Computed values

Task: estimate the MS0 result for Ge5Sb3 [Pm-3m].
Answer: volume 22.6 Å³ per atom

Q: What does PET-OMat-S+D3(BJ) (machine-learned potential) give for MgCdSi2P4 [I-4]?
A: The energy of formation is -0.31 eV per atom.

Task: estimate the DFT (PBEsol) result for In5NP3As [Imm2] (-3% uniaxial strain along [100], other dimensions held).
Answer: energy relative to the unstrained cell 8.613 meV/atom and uniaxial stress, positive in tension -4.008 GPa

Q: What does r2SCAN meta-GGA give for anatase TiO2 [I41/amd] (+0.5% uniaxial strain along [110])?
A: The volume is 11.5 Å³ per atom.
Experimentally, unstrained TiO2 (I41/amd) has a volume of 11.35 Å³/atom (298 K, diffraction).